crystal & space group & case & functional & result & lab value \\
\hline
PdPtGe2 & Pmn21 & - & MACE-MPA-0 (machine-learned potential) & Voigt–Reuss–Hill shear modulus 42.99 GPa; VRH Young's modulus 116.1 GPa & - \\
Ca3SO6 & P21/m & - & rev-vdW-DF2 & average distance from the Ca site to its first coordination shell 2.294 angstrom & - \\
NiPt3GeSi3 & Pm, monoclinic & uniaxially strained by +2% along [100] & DFT (r2SCAN) & average DOS within approximately ±0.2 eV of the Fermi level 0.255 states/eV per atom & - \\
cubic AlSb & - & - & PBE+D3 & volume per atom 29.6 Å³/atom & volume = 28.86 Å³/atom (diffraction) \\
ReNb & Cmmm, orthorhombic & - & DFT (PBE) & volume per atom 16.3 Å³/atom & - \\
LuNbO4 & P-4m2 & - & SCAN & hole effective mass (harmonic mean over directions) 1.497 mₑ & - \\
4H-ZnS & P63mc, hexagonal & under biaxial strain of +1.6% in the (10-10) plane & rSCAN & computed bandgap 2.62 eV & unstrained ZnS (4H, P63mc): band gap = 3.85 eV \\
Ni8PtFe3 & C2/m, monoclinic & - & EAM (force field) & lowest optical phonon frequency at Γ (imaginary shown as negative) 88.85 1/cm & - \\